PbFCl-type TbOCl: theory against experiment

Formation energy
- calculated, MACE-MPA-0 (machine-learned potential): -3.223 eV/atom
- calculated, DFT-PBEsol: -3.099 eV/atom
- calculated, DFT-PBE: -3.087 eV/atom
- calculated, DFT (r2SCAN): -3.461 eV/atom
- expt.: -985 kJ/mol, or -3.4 eV/atom (formation enthalpy, 298 K)
- expt.: -981.8 kJ/mol, or -3.392 eV/atom (formation enthalpy, powder, average of published experimental values)

Lattice constant c
- calculated, DFT-PBEsol: 6.606 Å
- expt.: 6.645 Å (tetragonal)
- expt.: 6.628 Å (PbFCl type)

Lattice constant a
- calculated, DFT-PBEsol: 3.876 Å
- expt.: 3.927 Å (tetragonal)
- expt.: 3.928 Å (293 K, powder X-ray diffraction)
- expt.: 3.921 Å (PbFCl type)